CaHf$_3$N$_4$ [P6$_3$/mmc, hexagonal]; hybrid DFT (HSE06); mean density of states in a window of roughly ±0.4 eV centred on E$_F$ 0.204 states/eV per atom
Hf9Zr3N5F [P1], far pair; optB88-vdW; mean density of states in a window of roughly ±0.4 eV centred on E$_F$ 0.608 states/eV per atom
Ca2MnGe2 [C2/m]; DFT (PBEsol); mean density of states in a window of roughly ±0.4 eV centred on E$_F$ 0.569 states/eV per atom; maximum local spin moment 3.157 μB
Mg5RhAg [P4/mmm]; AM05; mean density of states in a window of roughly ±0.4 eV centred on E$_F$ 0.409 states/eV per atom
Mn$_3$Ge [P6$_3$/mmc, hexagonal]; hybrid DFT (HSE06); mean density of states in a window of roughly ±0.4 eV centred on E$_F$ 0.512 states/eV per atom; spin polarization near the Fermi level -53.93 %; maximum local spin moment 4.244 μB [measured: ordered moment 2.2 μB (hexagonal, breathing kagome, for Mn, 10 K, polarized neutron diffraction)]
Mg$_3$Sc$_{12}$Zr [P4/mmm, tetragonal]; DFT (PBEsol); mean density of states in a window of roughly ±0.4 eV centred on E$_F$ 1.604 states/eV per atom
Sc$_2$WBiO$_8$ [Cmmm, orthorhombic], substitutional N on the O site (next to 2 Sc and 1 W), 1-in-16 replacement; mBEEF; mean density of states in a window of roughly ±0.4 eV centred on E$_F$ 0.103 states/eV per atom
La$_2$Cu$_6$P$_3$ [P31m, trigonal], neutral interstitial La, 33-atom host supercell; hybrid DFT (HSE06); mean density of states in a window of roughly ±0.4 eV centred on E$_F$ 0.273 states/eV per atom
Ir$_2$RhGa$_6$ [P$\bar{3}$m1, trigonal], neutral Ga on the Rh site, 36-atom host supercell; DFT (r2SCAN); mean density of states in a window of roughly ±0.4 eV centred on E$_F$ 0.407 states/eV per atom
TiCrC$_2$ [P6$_3$/mmc, hexagonal], substitutional N on the C site, 1-in-16 replacement; r²SCAN+rVV10; mean density of states in a window of roughly ±0.4 eV centred on E$_F$ 0.234 states/eV per atom
Pt$_3$In$_2$ [P6$_3$/mmc, hexagonal], substitutional Ag on the Pt site, 1-in-24 replacement; DFT (PBEsol); mean density of states in a window of roughly ±0.4 eV centred on E$_F$ 0.226 states/eV per atom
CaYPd$_5$Si$_2$ [P4/mmm, tetragonal], substitutional La on the Y site, 1-in-4 replacement; rev-vdW-DF2; mean density of states in a window of roughly ±0.4 eV centred on E$_F$ 0.486 states/eV per atom
Zr$_3$TaSe$_8$, neutral vacancy on the Zr sublattice (site 2 of 2) in a sheet, 36-atom host supercell; HSE12s; mean density of states in a window of roughly ±0.4 eV centred on E$_F$ 0.264 states/eV per atom
Ca$_3$Mg$_2$NbO$_6$ [C2, monoclinic]; DFT (r2SCAN); mean density of states in a window of roughly ±0.4 eV centred on E$_F$ 0.395 states/eV per atom
ordered HfSe$_{1.25}$Te$_{0.75}$ [P3m1, trigonal], substitutional S on the Se site (site 3 of 5), 1-in-15 replacement; HSE06+D3(BJ) (remark: doubtful: the average over energy may be far from the value at the Fermi level itself, and can even change the other way); mean density of states in a window of roughly ±0.4 eV centred on E$_F$ 0.100 states/eV per atom
NbAlCo$_2$ [I$\bar{4}$m2, tetragonal]; DFT-LDA; mean density of states in a window of roughly ±0.4 eV centred on E$_F$ 0.780 states/eV per atom
LaYSi$_2$ [Amm2, orthorhombic]; HISS+SOC; mean density of states in a window of roughly ±0.4 eV centred on E$_F$ 0.518 states/eV per atom; alloy formation enthalpy from the Cmcm parent compounds LaSi and YSi 38.54 meV atom⁻¹
Ti5In3 [P63/mcm], Pb substituting for In, 1 in 12; hybrid DFT (HSE06); mean density of states in a window of roughly ±0.4 eV centred on E$_F$ 0.699 states/eV per atom
Sc4Ge2Sb [I-42d], Si substituting for Ge, 1 in 8; HSE03; mean density of states in a window of roughly ±0.4 eV centred on E$_F$ 0.679 states/eV per atom
Heusler TiCu$_2$Al, substitutional Nb on the Ti site, 1-in-8 replacement; WC; mean density of states in a window of roughly ±0.4 eV centred on E$_F$ 0.493 states/eV per atom
ordered Hf$_{0.25}$Ti$_{0.75}$N [I4/mmm, tetragonal], substitutional C on the N site (next to 1 Hf and 5 Ti), 1-in-16 replacement; DFT (r2SCAN); mean density of states in a window of roughly ±0.4 eV centred on E$_F$ 0.403 states/eV per atom
Hf$_6$FeTe$_2$ [P31m, trigonal]; LAK; mean density of states in a window of roughly ±0.4 eV centred on E$_F$ 0.617 states/eV per atom
CuZn15 [P-6m2], neutral O interstitial, 48-atom cell; hybrid DFT (HSE06); mean density of states in a window of roughly ±0.4 eV centred on E$_F$ 0.153 states/eV per atom
SrIn$_5$ [F$\bar{4}$3m, cubic], substitutional Cd on the In site (6-fold site), 1-in-20 replacement; hybrid DFT (HSE06) (remark: doubtful); mean density of states in a window of roughly ±0.4 eV centred on E$_F$ 0.438 states/eV per atom